Computed values

r²SCAN run on rhombohedral Li4CuBr5 (lithium copper bromide) (R3m) finished: hole mass (harmonic mean over directions) = 1.222 m_e
HSE run on orthorhombic TlAlO2 (thallium aluminum oxide) (Ima2) finished: density = 7.253 g/cm³, mean distance to the nearest neighbour = 2.000 Å, lattice constant a = 5.665 Å, lattice constant b = 7.868 Å, lattice constant c = 5.411 Å, mean distance from the Al site to its 4 nearest neighbours = 1.765 Å
HSE06+D3 run on triclinic C6H4F4Br2N2 (P-1), same cell size and shape as C6H4F4I2N2 finished: calculated band gap = 4.87 eV
BLYP run on trigonal LaTiPt2Ge2 (lanthanum titanium platinum germanide) (P-3m1), same cell size and shape as LaTiNi2Ge2 finished: density of states within about 0.2 eV of the Fermi level = 0.602 states/eV per atom
GGA-PBEsol run on InF3 (R-3c), -0.75% biaxial strain in the (0001) plane finished: lowest optical phonon at the zone centre (negative if imaginary) = 111.5 cm⁻¹, mean electronic relative permittivity = 2.357, long-wavelength refractive index (mean over directions) = 1.535, birefringence (extraordinary less ordinary index) = 0.019 [lab value: unstrained InF3 (R-3c): refractive index 1.453 (at 589 nm, only one index listed)]
B3PW91 run on MoOBr4 (I4) finished: calculated smallest direct gap = 1.571 eV
DFT-LDA run on cubic Tl3PoF (Pm-3m) finished: longitudinal speed of sound in a polycrystal = 2.534 km/s, transverse speed of sound in a polycrystal = 1.286 km/s, elastic Debye temperature = 142.8 K
SevenNet-l3i5 (machine-learned potential) run on scheelite-type ScVO4 (I41/a), -0.5% biaxial strain in the (001) plane finished: volume = 10.8 Å³/atom [lab value: unstrained ScVO4 (I41/amd): volume 11.72 Å³/atom (diffraction)]